Computed values

GaSiTa2 (P63/mmc, #194) by WC → calculated band gap 0.00 eV
AsCaHZn (R-3m, #166) by MACE-MPA-0 (machine-learned potential) → shear modulus (Hill average) 39.47 GPa, Young's modulus (Hill average) 94.69 GPa, elastic constant C11 109.0 GPa, elastic constant C12 32.62 GPa, elastic constant C13 22.43 GPa, elastic constant C33 100.8 GPa
FeMgSc2 (P4/mmm, #123), +1% (001) biaxial strain by HSE06 (remark: without LO-TO splitting) → highest zone-center phonon 296 cm-1
Sn2Sb2Te5 (P-3m1) by LDA → calculated smallest direct gap 0.224 eV
CrGaNi2 (Pm-3m, #221) by r2SCAN (remark: not the ground state) → magnetic moment 0.86 μB/atom
AuPd2Te6 (P-31c, #163) by OFR2 (remark: doubtful: it includes the strain energy of another functional's geometry) → formation energy -0.26 eV/atom
Al2O7Ti2 (Fd-3m, #227) by PBEsol → volume 9.7 Å³/atom
pyrochlore In2O7Si2, at p = 10 GPa by PBEsol → calculated smallest direct gap 2.723 eV
LaO3Y (R-3, #148), +0.75% (11-20) biaxial strain by PET-MAD-S 1.6 (machine-learned potential) → energy relative to the unstrained cell 0.959 meV/atom, mean in-plane stress, positive in tension 1.266 GPa
HfTi2Zn3 (P4/mmm, #123) by PET-OMat-S (machine-learned potential) → lowest optical phonon at the zone centre (negative if imaginary) 96.66 cm⁻¹
Pt4Sc5Sn (P4/mmm, #123), uniaxial strain ε = +2.4% along [100] by MVS → density of states within about 0.2 eV of the Fermi level 0.608 states/eV per atom
Ge4NdRh6 (P-6m2, #187), at p = 12 GPa by r2SCAN → reflectance at 589 nm 52.80 %, refractive index at 589 nm 3.483, extinction coefficient at 589 nm 3.069, refractive index at 193 nm 1.865, extinction coefficient at 193 nm 1.917
Sr2Au4AgSn3 (P-4m2) by HSE06 → formation energy -0.52 eV/atom
Br6K2Ta (Fm-3m, #225), uniaxial strain ε = -1.2% along [110] by r²SCAN+SOC → calculated band gap 0.00 eV
Ag4Sn3Se8 (R-3m), -1.6% biaxial strain in the (11-20) plane by PBEsol → density of states within about 0.4 eV of the Fermi level 0.310 states/eV per atom, energy relative to the unstrained cell 3.621 meV/atom, mean in-plane stress, positive in tension -1.404 GPa
Ca3NP2Y (Immm, #71) by HSE06 → calculated band gap 1.37 eV
Ni3W (P63/mmc, #194), +3.6% (11-20) biaxial strain by PET-OMat-S (machine-learned potential) → volume 12.4 Å³/atom
Cu7Nb (Fm-3m, #225) by PBEsol → bulk modulus 160 GPa
SnZn5Te6 (P3m1) by PBEsol → hole mass (harmonic mean over directions) 0.329 m_e
HfO3Pb (I4/m, #87), at p = 5 GPa by AK13 → calculated band gap 3.25 eV [expt.: HfO3Pb (perovskite, Pbam) at ambient pressure: band gap = 3.4 eV (optical measurement)]
CrPPt5 (P4/mmm, #123), up-up-down magnetic order by LDA (VWN) → density of states within about 0.4 eV of the Fermi level 0.805 states/eV per atom, spin polarisation near the Fermi level 21.13 %, largest spin moment on one atom 2.931 μB, energy relative to the parallel start 81.67 meV per Cr atom
GaS (R-3m, #166), at p = 1 GPa by rev-vdW-DF2 → electron effective mass 0.18 m_e
ordered Mg0.5Cd0.5Te (P4/mmm, #123) by MACE-MPA-0 (machine-learned potential) → bulk modulus 44 GPa
W2N3Br3 (Pm) by HSE06 → calculated band gap 0.00 eV